Computed values

- V2MoPd [P4/nmm]: r2SCAN density 8.857 g/cm³, mean distance to the nearest neighbour 2.610 Å, lattice constant a 3.056 Å, lattice constant c 12.22 Å, mean distance from the Pd site to its 14 nearest neighbours 2.871 Å
- 4H-germanium, (11-20) biaxial strain, ε = +3.6%: SCAN volume 24.3 Å³ per atom; vs experimental value: unstrained Ge (Fd-3m): volume = 22.64 Å³/atom (298 K, diffraction)
- Sr5BaO6 [C2/m]: r2SCAN (remark: doubtful: two programs disagree under PBEsol) mean lattice thermal conductivity at 300 K 4.836 W/(m K), mean lattice thermal conductivity at 300 K with a single isotope of each element 4.844 W/(m K)
- ordered Rb2Te0.5Se0.5S2 [Cm]: DD-RSH-CAM theoretical band gap 2.91 eV
- HfSnS2Te2 [P3m1]: r2SCAN+D3(BJ)+SOC volume 27.2 Å³ per atom
- CuAl3 [P2/c]: r2SCAN phonon-limited resistivity at 300 K 5.0 μΩ cm
- Ir3PtAl4 [P4/mmm]: WC density of states within about 0.2 eV of the Fermi level 0.195 states/eV per atom
- MgAgZn4Al6 [C2/m]: vdW-DF2 density of states within about 0.4 eV of the Fermi level 0.361 states/eV per atom
- ordered Hf0.75Zr0.25S2 [P-3m1]: PET-OMat-S+D3(BJ) (machine-learned potential) lowest optical phonon at the zone centre (negative if imaginary) 58.84 cm⁻¹
- CaLaZnTaO6 [Cm]: PBEsol lowest optical phonon at the zone centre (negative if imaginary) 52.27 cm⁻¹, mean electronic relative permittivity 4.914, long-wavelength refractive index (mean over directions) 2.217
- SnPbZn2SeTe3 [Pm]: BEEF-vdW hole mass (harmonic mean over directions) 0.381 m_e
- ordered In0.75Al0.25P [R3m]: HSE06 theoretical band gap 1.83 eV; vs experimental value: In0.75Al0.25P (alloy, P63mc): band gap = 2.05 eV (nanostructure, 300 K, cathodoluminescence)
- Ga4BSb5 [R3m]: r2SCAN density of states within about 0.2 eV of the Fermi level 0.029 states/eV per atom
- 3R-molybdenum disulfide, ε_[11-20] = -1.5%, uniaxial: SevenNet-0+D3(BJ) (machine-learned potential) lowest optical phonon at the zone centre (negative if imaginary) 231.0 cm⁻¹
- Sr2CaCo3Si6 [C2/m]: r2SCAN lowest optical phonon at the zone centre (negative if imaginary) 84.64 cm⁻¹
- Ba4MgIn [P4/mmm]: WC+SOC theoretical band gap 0.00 eV